DFT results

| crystal | symmetry | system | method | remark | calculated band gap E<sub>g</sub> [eV] | experimental value |
|---|---|---|---|---|---|---|
| orthorhombic tridymite (O<sub>2</sub>Si) | C222<sub>1</sub> | - | HSE06@PBE | - | 7.34 | O2Si (quartz, P3121): band gap = 9.0 eV (approximate) |
| Ge<sub>3</sub>O<sub>8</sub>Sn | C2/m | +1% uniaxial deformation along [001], cell otherwise fixed | r2SCAN+rVV10 | - | 2.15 | - |
| I<sub>2</sub>Li<sub>4</sub>PbSe<sub>2</sub> | P4/mmm | - | HSE06@PBE | - | 1.46 | - |
| CsCl-type CsI | Pm-3m | at 1.5 GPa | PBEsol+D3(BJ) | - | 3.70 | CsI (B2 (CsCl-type), Pm-3m) at ambient pressure: band gap = 6.3 eV |
| CrI<sub>2</sub> | P2<sub>1</sub> | -3% axial strain in the [100] direction | TPSS | - | 0.38 | - |
| rutile F<sub>2</sub>Mg | P4<sub>2</sub>/mnm | (001) plane strained biaxially by -0.5% | GW (G₀W₀@PBE) | - | 11.41 | unstrained F2Mg (P42/mnm): band gap = 12.4 eV (reflectance) |
| Al<sub>4</sub>S<sub>2</sub>SeTe | P3m1 | - | PBE0 | - | 1.64 | - |
| SeTe<sub>3</sub>W<sub>2</sub> | P3m1 | (0001) plane strained biaxially by -2.4% | HSE06@PBE | doubtful: the step to a band edge, which was taken from another method's bands, may not hold here | 1.03 | - |
| GePt<sub>8</sub>Si<sub>7</sub> | Pm | (010) plane strained biaxially by -2.25% | r2SCAN | - | 0.00 | - |
| ScInGaAlO6 | R3 | +3% biaxial strain in the (0001) plane, other dimensions held | GLLB-SC | - | 4.93 | - |
| As<sub>2</sub>GeKNa | Ima2 | (001) plane strained biaxially by -1.5% | HSE06@PBE | - | 1.31 | - |
| Na<sub>2</sub>O<sub>2</sub>Pt | Immm | +0.5% axial strain in the [001] direction | PBEsol | - | 1.46 | - |
| GeN<sub>8</sub>Si<sub>2</sub>Sn<sub>3</sub> | Pm | (001) plane strained biaxially by -2.4% | PBE+D3 | - | 1.22 | - |
| FMn<sub>2</sub>P | Pm | - | HSE06 | - | 0.00 | - |
| Li2TaNbO6 | R-3 | - | optB88-vdW | - | 2.90 | - |
| CoLa<sub>2</sub>NiSe<sub>6</sub> | R-3 | [1-100], [0001] shear strain component = +1.5% | PBE | - | 0.00 | - |
| SrCu3Ru4O12 | Im-3 | - | PBEsol | - | 0.00 | - |
| spinel Fe<sub>2</sub>GeO<sub>4</sub> | - | under 6 GPa | PBE | - | 0.00 | Fe2GeO4 (spinel, Fd-3m) at ambient pressure: optical gap = 2.3 eV (single crystal, approximate, optical absorption edge) |
| C<sub>2</sub>InScZn | P-4m2 | - | SCAN | - | 0.32 | - |
| ceria (CeO<sub>2</sub>) | Fm-3m | -2% axial strain in the [110] direction | PBE | - | 1.86 | unstrained CeO2 (fluorite, Fm-3m): band gap = 3.23 eV (diffuse reflectance) |
| NbSi<sub>2</sub>Zr | Pmmm | - | RPBE | - | 0.00 | - |
| BiNbO<sub>4</sub> | P2/m | keeping the BiVO<sub>4</sub> lattice | PBE | - | 1.10 | unstrained BiNbO4 (phase not stated): band gap = 2.6 eV |
| Ca<sub>2</sub>F<sub>6</sub>Pb | P-3m1 | - | HSE03 | - | 5.87 | - |
| CuPt-ordered AlAs<sub>2</sub>Ga | - | -1.5% axial strain in the [0001] direction | PBE | - | 0.88 | - |